DFT results

Calculations on Ba₃ZnNb₂O₉ in #164 with r²SCAN yield an average volume per atom of 13.8 Å³ per atom.
Calculations on stannite-type Cu₂MgSnS₄ with r²SCAN yield an average volume per atom of 20.6 Å³ per atom.
With r²SCAN+rVV10, we obtain for Tl₂HgGeSe₄ in #121 an average volume per atom of 27.0 Å³ per atom.
Calculations on inverse perovskite La₃InN with r²SCAN yield an average volume per atom of 27.2 Å³ per atom. In experiments on it, the volume is 26.96 Å³/atom (diffraction).